When ordered Cd$_{0.125}$Zn$_{0.875}$S (P3m1, no. 156) (+1.8% [0001]/[1$\bar{1}$00] shear strain) is calculated with r2SCAN, the static dielectric constant κ is 9.

We ran HSE06@PBE on Ga4PAs3 (Amm2) (+3.6% uniaxial strain along [100]) and found that its calculated E$_{gap}$ is 0.8 eV. Measurements on Ga4PAs3 (alloy, F-43m) find a band gap of 1.72 eV (film, photoluminescence).

When Li$_{3}$SbS$_{3}$ (lithium thioantimonite) (R3c, no. 161) is calculated with PBE, the calculated E$_{gap}$ is 2.5 eV.

When IrCo$_{2}$Ni (P4/mmm, no. 123) is calculated with WC, the magnetic moment is 1.0 μB/atom.

When Mn6SnBi (P-6m2) (-3% biaxial strain in the (11-20) plane) is calculated with PBE, the (11$\bar{2}$0) out-of-plane strain is 2.804 %.

We ran HSEsol on AlBN$_{2}$ (P3m1, no. 156) (uniaxial [11$\bar{2}$0] strain of -2%) and found that its calculated direct band gap is 6.384 eV.

When NbV (Cmmm, no. 65) (+1.5% [100]/[001] shear strain) is calculated with LDA, the density of electronic states g(E) within roughly 0.2 eV on either side of the Fermi level is 1.594 states/eV per atom and the average Fermi velocity is 4.031 10⁵ m/s.

When BaSnHf$_{2}$O$_{6}$ (P4/mmm, no. 123) is calculated with LAK, the hole effective mass (harmonic mean over directions) is 0.566 m_e.